According to PBEsol, Ga4B2N3Sb3 (Cm) has an average volume per atom of 16 Å³/atom.
According to PET-OMat-S (machine-learned potential), LiCu2 (I4/mmm, no. 139) has a ΔHf of 0.0 eV atom⁻¹.
At the PET-OMAD-S (machine-learned potential) level, GaB2P3 (I-4m2, no. 119) shows a G_Hill of 78.63 GPa, a Young's modulus (Voigt–Reuss–Hill average) of 195.6 GPa, a C11 of 240.5 GPa, a C12 of 50.30 GPa, a C13 of 82.54 GPa and a C33 of 235.5 GPa.
According to r2SCAN+D3(BJ), Ga2NP (P3m1, no. 156) has a calculated density of 5.259 g/cm3, a nearest-neighbor distance averaged over all atoms of 2.106 angstrom, an a of 3.411 angstrom, a lattice parameter c of 17.34 angstrom and an average distance from the Ga site to its first coordination shell of 2.132 angstrom.
At the PBE level, Pd3Ni3Mg2N2 (P4mm, no. 99) shows a calculated density of 7.369 g/cm3, a nearest-neighbor distance averaged over all atoms of 2.123 angstrom, an a of 4.022 angstrom, a lattice parameter c of 7.970 angstrom and an average Mg-site bond length (12 nearest neighbors) of 2.836 angstrom.
Experimentally, CuAlCr4S8 (cubic breathing pyrochlore (A-site ordered spinel), F-43m) at ambient pressure has a = 9.903 Å (25 K, powder XRD). According to PBEsol, CuAlCr4S8 (F-43m, no. 216) (at p = 12 GPa) has an a of 9.518 angstrom, a calculated density of 4.275 g/cm3, a nearest-neighbor distance averaged over all atoms of 2.215 angstrom, a d_min(Al–first shell) of 2.201 angstrom, a maximum first-shell Al–neighbour separation r_max of 2.201 angstrom and a relative volume variation of -9.151 %.
According to PBE+U, Eu2Cd2SiP (Pmmn, no. 59) has an a of 4.257 angstrom, a unit-cell edge length b of 14.80 angstrom and a lattice parameter c of 9.608 angstrom.
According to SCAN, hcp In has a N(E) within ~0.2 eV of EF of 0.453 states/eV per atom and a mean magnitude of the group velocity on the Fermi surface of 14.01 10⁵ m/s.
Measurements on Ti (P63/mmc) find a density of 4.51 g/cm³ (α, hexagonal close-packed, 298 K) and a = 2.95, c = 4.684 Å (hcp, 298 K, average of several determinations). According to PBE, α-Ti (P63/mmc, no. 194) has a calculated density of 4.573 g/cm3, a nearest-neighbor distance averaged over all atoms of 2.878 angstrom, an a of 2.938 angstrom, a lattice parameter c of 4.650 angstrom and an average Ti-site bond length (12 nearest neighbors) of 2.908 angstrom.
According to MACE-MPA-0 (machine-learned potential), Co2AlSi2 (P-3m1) has an average volume per atom of 12 Å³/atom.
According to rSCAN, stishovite (SiO2) (remark: doubtful: it includes the strain energy of another functional's geometry) has a relative total energy (P6222 phase taken as zero) of 111.6 meV per atom.
According to PBE, a nanosheet of ordered TiSe0.25S1.75 (εxx = +1.5%, other strain components zero, x ∥ shortest lattice vector) (remark: doubtful: the gap is so narrow that the bands may be crossed or inverted) has a calculated minimum direct energy gap of 0.040 eV.
At the vdW-DF-cx level, L12 Fe3Pd shows a N(E) within ~0.2 eV of EF of 1.097 states/eV per atom, a mean magnitude of the group velocity on the Fermi surface of 3.184 10⁵ m/s, a spin polarisation near the Fermi level of -68.95 % and a largest local spin magnetic moment μ_spin of 2.681 μB.
According to PBE, PbZnSSe (R3m, no. 160) has a calculated Eg of 0.8 eV.
At the r2SCAN level, Sr2NiTaO6 (Fm-3m, no. 225) shows a largest local spin magnetic moment μ_spin of 1.110 μB.
According to PBE, ordered ZnSe0.5Te0.5 (P-4m2, no. 115) has a lowest q = 0 optical phonon frequency ν_opt (minus sign if imaginary) of 53.62 cm^-1.